Formula, Space group, System, lab value, Functional, Remark, Result
sellaite (magnesium difluoride), -, -1% biaxial strain in the (001) plane, -, PBE+D3(BJ), -, energy relative to the unstrained structure 1.737 meV/atom; average in-plane stress (tensile positive) -1.888 GPa
calcium selenate (CaSeO₄), "Cmcm, #63", -, -, PBEsol, -, volume per atom 13.9 Å³/atom
AlAgCo, "I4mm, #107", -, -, revPBE, -, volume per atom 14.3 Å³/atom
GaN, P63/mmc, -, "GaN (wurtzite, P63mc): band gap = 3.5 eV", GW (G0W0@PBE), -, theoretical E_g^dir 2.680 eV
iron trichloride (FeCl₃), "P6₃/mcm, #193", -, "FeCl3 (rhombohedral): ordered moment = 4.3 μB (for Fe, neutron diffraction)", r²SCAN, -, electronic density of states near the Fermi level (within about 0.2 eV) 0.389 states/eV per atom; spin polarization near E_F 48.06 %; maximum local spin moment 3.827 Bohr magnetons
La₂S₂Te, "I4/mmm, #139", at 2 GPa, -, PBEsol, -, minimum optical phonon frequency ω_min at the Γ point (imaginary modes negative) 38.45 cm-1
Hf3Au4, R-3, -, -, SevenNet-0 (machine-learned potential), -, volume per atom 19.4 Å³/atom
AlGaIn₂O₆, "R3, #146", -, -, PBE, -, theoretical E_g^dir 1.972 eV
HgPbF6, P4/mmm, -, -, r²SCAN, -, theoretical E_gap 0.00 eV
Sc2GeSiO7, Cm, -, -, optB88-vdW, doubtful, orientationally averaged effective hole mass (harmonic average) 3.008 m₀
strontium zirconium trioxide (SrZrO₃), "Imma, #74", +2.4% shear strain between [010] and [001], -, PBEsol, -, energy relative to the unstrained structure 1.904 meV/atom; shearing stress 1.859 GPa
GaAlInYO₆, "R3, #146", +0.5% biaxial strain in the (0001) plane, -, PET-OMat-S (machine-learned potential), -, energy relative to the unstrained structure 0.682 meV/atom; average in-plane stress (tensile positive) 1.987 GPa